DFT results

Q: What does DFT-PBE give for ordered Na0.5Li0.5NbO3 (space group R3) (at 6 GPa)?
A: The orientationally averaged effective hole mass (harmonic average) is 2.474 m_e.

Q: What does GFN1-xTB (tight binding) give for ordered Si0.5Sn0.5 (space group I-4m2) (at 6 GPa)?
A: The mean atomic volume is 18.0 Å3/atom.

Q: What does DFT (LDA) give for indium lithium oxide (InLiO) (space group P4/mmm)?
A: The DOS near E_F (about ±0.4 eV) is 0.166 states/eV per atom.

Task: estimate the rev-vdW-DF2 result for BAlP2 (space group P3m1).
Answer: theoretical direct band gap 1.280 eV

Task: estimate the DFT (r2SCAN) result for SiO2 (silica) (space group Cmcm) (+1% biaxial strain in the (100) plane).
Answer: mean atomic volume 18.3 Å3/atom
Experiment gives unstrained SiO2 (P3221) a volume of 12.56 Å³/atom (298 K, diffraction).

Task: estimate the DFT-PBE result for rhombohedral bismuth ferrite (space group R3c) (-0.8% uniaxial strain along [0001]) (remark: not the ground state).
Answer: magnetization M 0.75 Bohr magnetons per atom
As measured, BiFeO3 (perovskite) has a saturation moment per atom of 0.01 μB (in a saturating field, 5 K, weak ferromagnetism of canted antiferromagnet, epitaxial film, SQUID magnetometry).

Task: estimate the rev-vdW-DF2 result for PbSi4C3Ge2 (space group R3m) (at 2 GPa).
Answer: mean atomic volume 15.0 Å3/atom

Task: estimate the PW91 result for ordered Sn0.75Si0.25O2 (space group Cmmm) (+1% uniaxial strain along [001]).
Answer: orientationally averaged effective hole mass (harmonic average) 1.656 m_e, E(ε) − E(0) 1.113 meV atom⁻¹ and applied uniaxial stress (σ > 0 for tension) 3.034 GPa

Q: What does optB88-vdW give for Si7Ge4Sn3 (space group Cm) (+2.4% biaxial strain in the (010) plane)?
A: The mean atomic volume is 25.5 Å3/atom.

Q: What does DFT-PBEsol give for chromium iron cobalt nitride (CrFeCo2N4) (space group Cm) (-1% biaxial strain in the (001) plane)?
A: The mean atomic volume is 9.3 Å3/atom.

Task: estimate the AM05 result for Fe2Pb intermetallic (space group P6_3/mmc) (remark: doubtful: it includes the strain energy of another functional's geometry).
Answer: heat of formation 0.55 eV/atom

Task: estimate the DFT (r2SCAN) result for tantalum niobium phosphide (TaNb2P3) (space group Cm).
Answer: volumetric mass density 7.990 g/cm^3, mean NN distance 2.537 Å, cell parameter a 8.796 Å, cell parameter along the b axis 3.327 Å, lattice parameter c 6.652 Å and lattice parameter β (conventional cell) 101.0 deg

Task: estimate the WC result for TiSiC2 (space group R3m).
Answer: theoretical bandgap 1.22 eV

Task: estimate the PET-MAD-S 1.6 (machine-learned potential) result for strontium magnesium phosphide (SrMg2P2) (space group P-3m1).
Answer: Hill-averaged shear modulus G_H 44.37 GPa, aggregate Young's modulus Y (VRH) 104.4 GPa, elastic stiffness coefficient c11 114.3 GPa, elastic stiffness coefficient c12 27.60 GPa, elastic stiffness coefficient c13 25.19 GPa and elastic stiffness coefficient c33 100.4 GPa

Task: estimate the DFT-PBEsol result for hcp hafnium (+1.5% biaxial strain in the (10-10) plane, other dimensions held).
Answer: DOS near E_F (about ±0.2 eV) 0.820 states/eV per atom, average v_F 3.839 10⁵ m/s, E(ε) − E(0) 8.137 meV atom⁻¹ and mean in-plane stress σ_∥ (positive = tensile) 3.954 GPa

Task: estimate the DFT-PBE result for barium strontium chromium oxide (BaSrCrO3) (space group Imm2) (at 3 GPa).
Answer: magnetization M 0.50 Bohr magnetons per atom

Task: estimate the DFT (r2SCAN) result for Ge2Au2Te5 (space group P-3m1) (P-3m1 order with 0% unlike pairs) (remark: doubtful: it includes the strain energy of another functional's geometry).
Answer: heat of formation 0.01 eV/atom

Q: What does PET-OMAD-S (machine-learned potential) give for HfZrCN (space group R3m) (-2.25% biaxial strain in the (0001) plane)?
A: The mean atomic volume is 11.7 Å3/atom.

Task: estimate the DFT (r2SCAN) result for SnReSSe3 (space group P3m1).
Answer: DOS near E_F (about ±0.2 eV) 0.464 states/eV per atom

Task: estimate the optB86b-vdW result for cubic LaAlO3 (space group Pm-3m) (-1% biaxial strain in the (001) plane).
Answer: lowest Γ-point phonon frequency excluding acoustic modes (imaginary reported as negative) 160.0 cm-1

Q: What does DFT-PBEsol give for L12 Pd3Sn (space group Pm-3m) (remark: without LO-TO splitting)?
A: The highest phonon wavenumber at q = 0 (without LO–TO splitting) is 207 cm-1.

Task: estimate the PET-OMat-S (machine-learned potential) result for Fe4Ni intermetallic (space group C2/m) (-1.5% biaxial strain in the (100) plane).
Answer: E(ε) − E(0) 3.922 meV atom⁻¹ and mean in-plane stress σ_∥ (positive = tensile) -3.688 GPa

Task: estimate the PBE+D3(BJ) result for ordered AlSe0.5S0.5 (space group R3m).
Answer: mean atomic volume 22.9 Å3/atom

Q: What does PBE+D3(BJ) give for W2MoReTe8 (space group Pm) (+1.6% biaxial strain in the (001) plane)?
A: The longest W–neighbour distance in the first coordination sphere is 2.943 Å and the ε_⊥ (normal to the (001) plane) is -2.310 %.

Q: What does PET-OMat-S (machine-learned potential) give for zinc-blende InP (space group F-43m) (+2% biaxial strain in the (001) plane, other dimensions held) (remark: without LO-TO splitting)?
A: The highest phonon wavenumber at q = 0 (without LO–TO splitting) is 269 cm-1.
In experiments on unstrained InP (zinc blende (B3), F-43m), the highest zone-centre phonon is 306.9 cm⁻¹ (confocal micro-Raman).

Q: What does DFT-PBEsol give for HfTi2NbO8 (space group Imm2)?
A: The mean atomic volume is 11.2 Å3/atom.

Task: estimate the DFT-PBEsol result for bct tin (space group I4/mmm).
Answer: DOS near E_F (about ±0.2 eV) 0.543 states/eV per atom, average v_F 15.31 10⁵ m/s, Hill-averaged shear modulus G_H 13.34 GPa, aggregate Young's modulus Y (VRH) 37.10 GPa, elastic stiffness coefficient c11 62.71 GPa and elastic stiffness coefficient c12 49.02 GPa
As measured, Sn (β, I41/amd) has a shear modulus of 18 GPa and a Young's modulus of 50 GPa.

Q: What does DFT (r2SCAN) give for Pb6CdSe7 (space group R-3m)?
A: The theoretical bandgap is 0.61 eV.

Task: estimate the AM05 result for AuAgSn2 intermetallic (space group Pmma) (remark: doubtful: it includes the strain energy of another functional's geometry).
Answer: heat of formation -0.10 eV/atom

Task: estimate the DFT-PBE result for Ge3CoAs3 (space group P2_1).
Answer: cell parameter a 6.361 Å, cell parameter along the b axis 6.114 Å, lattice parameter c 13.71 Å and lattice parameter β (conventional cell) 90.10 deg

Q: What does DFT-PBE give for zincblende beryllium oxide (-0.8% biaxial strain in the (111) plane)?
A: The E(ε) − E(0) is 1.678 meV atom⁻¹ and the mean in-plane stress σ_∥ (positive = tensile) is -4.448 GPa.

Task: estimate the DFT-PBE result for indium vanadium nitride (In3V3N8) (space group Pm) (+3.6% biaxial strain in the (001) plane).
Answer: E(ε) − E(0) 17.88 meV atom⁻¹ and mean in-plane stress σ_∥ (positive = tensile) 5.407 GPa